Calculated properties

| formula | symmetry | system | method | remark | result | measured |
|---|---|---|---|---|---|---|
| magnesium antimonide | I-42d | temperature: 900, bands: hse06, carriers: holes, doping: 19 | strained cells' levels (r2SCAN, without spin-orbit coupling) | - | holes' deformation potential 1.7 eV | - |
| NiMn3N4 | I4/mmm | - | r2SCAN meta-GGA | - | largest atomic moment 3.25 μB; magnetisation 0.00 T; size of the spin polarisation at Fermi level 0.00 %; lead of parallel spins over the best other order -102.1 meV per magnetic atom | - |
| potassium zirconate | P6$_3$/mcm | - | HSE06+D3 | - | volume 14.7 Å³/atom | K2ZrO3 (Pnma): volume = 18.20 Å³/atom (diffraction) |
| MgVN2 | R-3m | - | GGA-PBEsol | - | density 4.76 g/cm³; energy above competing phases 27 meV/atom; states at Fermi level 0.57 per eV per atom | - |
| cubic Laves phase LuCo$_2$ | - | - | r2SCAN meta-GGA | - | formation energy -0.20 eV/atom | - |
| Cs$_3$NaRe$_2$N$_6$ (cesium sodium rhenium nitride) | Cc | - | r2SCAN meta-GGA | - | shear modulus 12 GPa; Young's modulus 30 GPa | - |
| rhombohedral BiAlO$_3$ | R3c | - | r2SCAN meta-GGA | - | hydrostatic piezoelectric coefficient 26.8 pC/N; least principal strain coefficient in a field along the polar axis 4.6 pC/N; largest piezoelectric shear coefficient 138.7 pC/N; largest coupling of a shear thickness vibration 48.6 %; sensing figure of a clamped film 7.1 GV/m | - |
| Ni$_3$Ge (nickel germanide) | Pmmn | - | r2SCAN meta-GGA | - | net magnetic moment 0.00 μB/atom | - |
| ScTa$_2$S$_6$ (scandium tantalum sulfide) | P-31m | (10-12) surface plane | r2SCAN+rVV10 | - | surface energy 0.43 J/m2 | - |
| thallium triiodide(10-10) surface | P-3c1 | - | r2SCAN+rVV10 | - | surface energy 0.18 J/m2 | - |
| CsMoBr₄ | R3m, rhombohedral | - | HSE06 hybrid DFT | - | theoretical least direct gap 2.88 eV | - |
| AcAs (actinium arsenide) | Fm-3m | - | HSEsol | - | net magnetic moment 0.00 μB/atom | - |
| Hf-Ti compound Hf$_3$Ti | P-6m2 | - | r2SCAN meta-GGA | - | spin polarisation of the current, negative for the minority spin 13 %; lowest plasma frequency of any direction 2.76 eV; highest plasma frequency of any direction 2.86 eV; resistivity times mean free path 20.6 10⁻¹⁶ Ω m²; resistivity times mean free path, along the best axis 20.2 10⁻¹⁶ Ω m²; resistivity times mean free path, along the worst axis 20.9 10⁻¹⁶ Ω m² | - |
| V$_2$Ir$_2$Ge$_9$ (vanadium iridium germanide) | Imm2 | (010) surface plane | r2SCAN meta-GGA | - | work function 4.58 eV | - |
| Ag$_2$ZnSiTe$_4$(105) surface | I-42m | - | r2SCAN meta-GGA | perhaps lowered by a distortion | surface energy 0.35 J/m2 | - |
| Zn$_2$BeS$_3$ (zinc beryllium sulfide) | P-4m2 | bands: hse06, direction: fastest, kelvin: 300, field: 100, length: 50 | ensemble Monte Carlo (on r2SCAN's valleys corrected by HSE06) | - | maximum drift velocity of electrons 1.62 10⁷ cm/s; field at which electrons reach 90% of their maximum velocity 100 kV/cm; fall of the electrons' velocity between the field of its maximum and twice that field 18 %; drift velocity of electrons at 100 kV/cm 1.43 10⁷ cm/s; mean energy of electrons at 100 kV/cm 0.112 eV; mean velocity of electrons over their first 50 nm at 100 kV/cm 1.35 10⁷ cm/s | - |
| K$_3$Na$_3$Ni$_4$O$_8$ (potassium sodium nickel oxide) | P1 | temperature: 300 | Boltzmann equation in r2SCAN+U | without scattering by spins | mean lattice thermal conductivity in r2SCAN+U at 300 K 1.45 W/(m K); lattice thermal conductivity in its worst direction at 300 K by the Boltzmann equation in r2SCAN+U 0.67 W/(m K); ratio of the best direction's lattice thermal conductivity to the worst's at 300 K by the Boltzmann equation in r2SCAN+U 3.51 | - |
| Ca$_7$Pd$_3$O$_{12}$ (calcium palladium oxide) | C2 | gap: HSE06, wavelength: 193, period: 100, width: 30, height: 150 | an index that was given by hand | a lower bound, with an index that was given by hand | wire-grid extinction ratio at 193 nm 64.4 dB | - |
| NaBC | P6$_3$/mmc | - | HSE06 hybrid DFT | - | theoretical band gap 1.81 eV | - |
| CuHgGaGeTe$_5$ | C2 | - | HSE06 hybrid DFT | - | theoretical band gap 0.66 eV | - |
| LiPtAsO$_5$ | P-1 | - | r2SCAN meta-GGA | - | density 6.69 g/cm³; energy above competing phases 50 meV/atom; cohesive energy 4.30 eV/atom | - |
| Bi4Ti3O12 | I-43d | temperature: 300 | Boltzmann equation in the hybrid HSE06 | - | mean lattice thermal conductivity at 300 K by the Boltzmann equation in HSE06 1.56 W/(m K); lattice thermal conductivity in its worst direction at 300 K by the Boltzmann equation in HSE06 1.56 W/(m K); ratio of the best direction's lattice thermal conductivity to the worst's at 300 K by the Boltzmann equation in HSE06 1.00; mean width of the phonons, as a share of their frequency, in HSE06 at 300 K 3.2 %; share of the lattice thermal conductivity that is tunnelling between modes at 300 K by the Boltzmann equation in HSE06 30.70 % | - |
| YAlSe$_2$S | Pnma | - | r2SCAN+rVV10 | - | shear modulus 42 GPa; Young's modulus 109 GPa | - |
| LiNb$_2$O$_4$ (lithium niobium oxide) | P-3m1 | - | r2SCAN meta-GGA | - | density 5.58 g/cm³; energy above competing phases 153 meV/atom; cohesive energy 6.22 eV/atom; states at Fermi level 0.38 per eV per atom | - |
| Cs2NaNi3RhTe6 | R-3m | - | r2SCAN+rVV10 | - | density 5.95 g/cm³; energy above competing phases 54 meV/atom; cohesive energy 3.52 eV/atom | - |
| La$_3$Mg$_2$Nb$_3$O$_{14}$ (lanthanum magnesium niobium oxide) | P1 | - | r2SCAN with the gap of HSE06, with independent particles | - | film's extinction coefficient k at 193 nm 1.19; film's refractive index n at 193 nm 2.43 | - |
| orthorhombic lithium titanyl phosphate | - | - | r2SCAN meta-GGA | - | formation energy -2.84 eV/atom | - |
| Pt$_3$Pb$_2$Sb (platinum lead antimonide) | Cmcm | - | r2SCAN+rVV10 | - | formation energy -0.35 eV/atom | - |
| NaTi$_2$BrCl$_8$ | C2/c | - | r2SCAN+U+rVV10 | - | formation energy -1.73 eV/atom | - |
| Hf$_4$CN$_3$ | Pmmm | - | GGA-PBEsol | - | bulk modulus 276 GPa | - |
| GaZr$_6$N$_4$ (gallium zirconium nitride) | Cmcm | - | r2SCAN meta-GGA | - | volume 14.3 Å³/atom | - |
| Cs-Ga-Al-Bi compound Cs$_4$GaAlBi$_4$ | Pnma | - | r2SCAN meta-GGA | - | density 5.27 g/cm³; energy above competing phases -1 meV/atom; cohesive energy 2.30 eV/atom | - |